| compound | space group | expt. | method | remark | result |
|---|---|---|---|---|---|
| β-uranium trioxide | P2₁ | band gap = 2.17 eV (experimental value quoted from Idriss) | HSE06+D3 | it relaxed far from the starting structure | calculated band gap 3.31 eV |
| rock-salt NaCl | Fm-3m | longitudinal speed of sound = 4.666 km/s (isotropic speed), transverse speed of sound = 2.612 km/s (rock salt, 300 K, Hill average from single-crystal constants, ultrasonic pulse), Debye temperature = 281 K (representative value) | LAK | - | longitudinal speed of sound 5.02 km/s; transverse speed of sound 2.88 km/s; Debye temperature 339 K |
| wulfenite (lead molybdate) | I4₁/a | formation enthalpy = -1051.9 kJ/mol (wulfenite, 298.15 K) | SCAN | - | formation energy -1.94 eV/atom |
| cubic yttrium oxide | Ia3̄ | volume = 15.07 Å³/atom (298 K, diffraction) | revPBE+D3 | - | volume 14.9 Å³/atom |
| corundum-type Mg₄Ta₂O₉ | P3̄c1 | - | PBE0 | - | formation energy -2.95 eV/atom |
| Ni2HfGa | Fm-3m | - | BLYP | - | net magnetic moment 0.00 μB/atom |
| Hg₃Se₂Br₂ | C2/m | a = 17.529, b = 9.408, c = 9.775 Å (on the paper's own axes) | HSE06+D3 | - | lattice constant a 17.384 Å; lattice constant b 9.214 Å; lattice constant c 9.824 Å; cell angle β 90.58 degrees |
| Cr₃Ir | Pm3̄n | volume = 12.71 Å³/atom (diffraction) | hybrid DFT (HSE06) | - | volume 14.4 Å³/atom |